Computed values

rhombohedral antimony telluride (R3̄m, rhombohedral), at 4.5 GPa by DFT-LDA -> elastic constant C44 65.29 GPa
NiCu4 (R-3m) by PET-OMat-S (machine-learned potential) -> elastic constant C44 48.95 GPa, Poisson's ratio (Hill average) 0.329, longitudinal speed of sound in a polycrystal 5.108 km/s, transverse speed of sound in a polycrystal 2.579 km/s, elastic Debye temperature 381.1 K
Al4PAs3 (P3m1) by PET-OMat-S (machine-learned potential) -> elastic constant C44 35.00 GPa, Poisson's ratio (Hill average) 0.249, Vickers hardness (empirical estimate) 6.250 GPa, longitudinal speed of sound in a polycrystal 6.121 km/s, transverse speed of sound in a polycrystal 3.539 km/s, elastic Debye temperature 412.2 K
rhombohedral Zr₂S₃Te (R3̄m, rhombohedral) by SevenNet-l3i5 (machine-learned potential) -> elastic constant C44 19.52 GPa, Poisson's ratio (Hill average) 0.301, longitudinal speed of sound in a polycrystal 3.733 km/s, transverse speed of sound in a polycrystal 1.991 km/s, elastic Debye temperature 224.1 K
tetragonal CdPt₆Li (P4/mmm, tetragonal) by PET-OMAD-S (machine-learned potential) -> elastic constant C44 94.69 GPa
rhombohedral AlInTe₂ (R3̄m, rhombohedral) by SevenNet-l3i5 (machine-learned potential) -> elastic constant C44 16.31 GPa, Poisson's ratio (Hill average) 0.313, longitudinal speed of sound in a polycrystal 2.994 km/s, transverse speed of sound in a polycrystal 1.561 km/s, elastic Debye temperature 168.6 K
hexagonal potassium arsenide (P6₃/mmc, hexagonal), on the lattice of K3P by DFT-LDA -> elastic constant C44 7.29 GPa, Poisson's ratio (Hill average) 0.300, longitudinal speed of sound in a polycrystal 3.877 km/s, transverse speed of sound in a polycrystal 2.071 km/s, elastic Debye temperature 217.6 K
rhombohedral Ni₂PtFe₂ (R3̄m, rhombohedral) by MACE-MPA-0 (machine-learned potential) -> elastic constant C44 62.41 GPa
trigonal NbTa₂P₃ (P3̄m1, trigonal) by PET-OMat-S (machine-learned potential) -> elastic constant C44 117.0 GPa, Poisson's ratio (Hill average) 0.319, longitudinal speed of sound in a polycrystal 5.408 km/s, transverse speed of sound in a polycrystal 2.787 km/s, elastic Debye temperature 366.6 K
Co3GeSi4 (R3) by GFN1-xTB (tight binding) -> elastic constant C44 18.29 GPa, Poisson's ratio (Hill average) 0.429, longitudinal speed of sound in a polycrystal 5.460 km/s, transverse speed of sound in a polycrystal 1.925 km/s, elastic Debye temperature 276.5 K
tetragonal Ge₂ZrSnO₆ (P4/mmm, tetragonal) by MACE-MPA-0 (machine-learned potential) -> elastic constant C44 38.26 GPa
In2Ga2As3Bi (P3m1) by PET-OMat-S (machine-learned potential) -> elastic constant C44 17.38 GPa, Poisson's ratio (Hill average) 0.319, longitudinal speed of sound in a polycrystal 3.403 km/s, transverse speed of sound in a polycrystal 1.754 km/s, elastic Debye temperature 190.3 K
tetragonal PdCoSi₄ (I4₁/amd, tetragonal) by MACE-MPA-0 (machine-learned potential) -> elastic constant C44 26.87 GPa
hexagonal Ti₂Zr₃Ge₃ (P6₃/mcm, hexagonal) by PET-OMat-S (machine-learned potential) -> elastic constant C44 65.98 GPa
trigonal Al₄Se₃S (P3m1, trigonal), on the lattice of Ga4Se3S by PET-MAD-S 1.6+D3(BJ) (machine-learned potential) -> elastic constant C44 9.87 GPa
Li2Mg3As2Te (P4/mmm) by PET-OMAD-S (machine-learned potential) -> elastic constant C44 16.83 GPa
trigonal Mg₂PbSe₃ (P3̄m1, trigonal) by PET-MAD-S 1.6 (machine-learned potential) -> elastic constant C44 39.05 GPa, Poisson's ratio (Hill average) 0.250, longitudinal speed of sound in a polycrystal 4.251 km/s, transverse speed of sound in a polycrystal 2.453 km/s, elastic Debye temperature 283.4 K
CuMgSe2 (R3m) by PET-OMat-S (machine-learned potential) -> elastic constant C44 5.83 GPa, Poisson's ratio (Hill average) 0.409, longitudinal speed of sound in a polycrystal 3.909 km/s, transverse speed of sound in a polycrystal 1.531 km/s, elastic Debye temperature 179.7 K
trigonal SnGe₇Si₄ (P3m1, trigonal) by PET-MAD-S 1.6 (machine-learned potential) -> elastic constant C44 34.71 GPa
D022 TaPd₃ by MACE-MPA-0 (machine-learned potential) -> elastic constant C44 135.9 GPa, Poisson's ratio (Hill average) 0.317, longitudinal speed of sound in a polycrystal 5.165 km/s, transverse speed of sound in a polycrystal 2.671 km/s, elastic Debye temperature 356.8 K
trigonal AlGaN₂ (P3m1, trigonal) by SevenNet-l3i5+D3(BJ) (machine-learned potential) -> elastic constant C44 91.65 GPa, Poisson's ratio (Hill average) 0.270, Vickers hardness (empirical estimate) 15.70 GPa, longitudinal speed of sound in a polycrystal 8.342 km/s, transverse speed of sound in a polycrystal 4.686 km/s, elastic Debye temperature 699.3 K
trigonal Cd₆S₅Se (P3m1, trigonal) by Stillinger-Weber (force field) -> elastic constant C44 36.97 GPa, Poisson's ratio (Hill average) 0.229, longitudinal speed of sound in a polycrystal 4.745 km/s, transverse speed of sound in a polycrystal 2.814 km/s, elastic Debye temperature 316.1 K
tetragonal SnSi₃ (P4̄m2, tetragonal), on the lattice of GeSi3 by DFT (PBEsol) -> elastic constant C44 47.05 GPa
tetragonal Pt₆FeMn (P4/mmm, tetragonal) by PET-OMat-S (machine-learned potential) -> elastic constant C44 101.9 GPa, Poisson's ratio (Hill average) 0.324, longitudinal speed of sound in a polycrystal 4.099 km/s, transverse speed of sound in a polycrystal 2.092 km/s, elastic Debye temperature 282.9 K
tetragonal AgPtZr₂ (P4/mmm, tetragonal) by EAM (force field) (remark: doubtful: it relaxed to a cell whose proportions differ from the given one's by over 8%) -> elastic constant C44 62.44 GPa, Poisson's ratio (Hill average) 0.419
Fe2Co4InPb (R-3m) by SevenNet-0 (machine-learned potential) -> elastic constant C44 28.87 GPa, Poisson's ratio (Hill average) 0.406, longitudinal speed of sound in a polycrystal 4.702 km/s, transverse speed of sound in a polycrystal 1.868 km/s, elastic Debye temperature 264.0 K
VAl2Ge (P4/mmm) by SevenNet-l3i5 (machine-learned potential) -> elastic constant C44 29.45 GPa, Poisson's ratio (Hill average) 0.410, longitudinal speed of sound in a polycrystal 5.421 km/s, transverse speed of sound in a polycrystal 2.118 km/s, elastic Debye temperature 289.9 K
2H-gallium antimonide by PET-OMat-S (machine-learned potential) -> elastic constant C44 23.82 GPa, Poisson's ratio (Hill average) 0.240, Vickers hardness (empirical estimate) 4.137 GPa, longitudinal speed of sound in a polycrystal 3.889 km/s, transverse speed of sound in a polycrystal 2.275 km/s, elastic Debye temperature 241.6 K; vs experiment: GaSb (F-43m): Poisson's ratio 0.248 (isotropic average of measured elastic constants), microindentation hardness 4.48 GPa, longitudinal speed of sound 4.3 km/s, transverse speed of sound 2.52 km/s; GaSb (zincblende, F-43m): Debye temperature 274 K (200 K, calorimetric)
iridium by DFT (PBEsol) -> elastic constant C44 285.1 GPa; vs experiment: C44 270 GPa (0 K)
AgAlTe2 (R-3m) by PET-MAD-S 1.6 (machine-learned potential) -> elastic constant C44 18.79 GPa
cubic PbMgLi₂ (Fm3̄m, cubic) by DFT-LDA -> elastic constant C44 45.50 GPa, Poisson's ratio (Hill average) 0.241
rutile germanium dioxide, on the lattice of VO2 by PET-OMat-S (machine-learned potential) (remark: doubtful: it relaxed to a cell whose proportions differ from the given one's by over 8%) -> elastic constant C44 111.1 GPa, Poisson's ratio (Hill average) 0.227, longitudinal speed of sound in a polycrystal 7.175 km/s, transverse speed of sound in a polycrystal 4.263 km/s, elastic Debye temperature 645.8 K; vs experiment: unstrained GeO2 (rutile structure, P42/mnm): C44 161.5 GPa (298 K); unstrained GeO2 (rutile, P42/mnm): longitudinal speed of sound 8.56 km/s (293 K, Hill average of single-crystal elastic constants, ultrasonic pulse), transverse speed of sound 4.85 km/s (polycrystal); unstrained GeO2 (tetragonal, P42/mnm): Poisson's ratio 0.26 (isotropic average), Debye temperature 870 K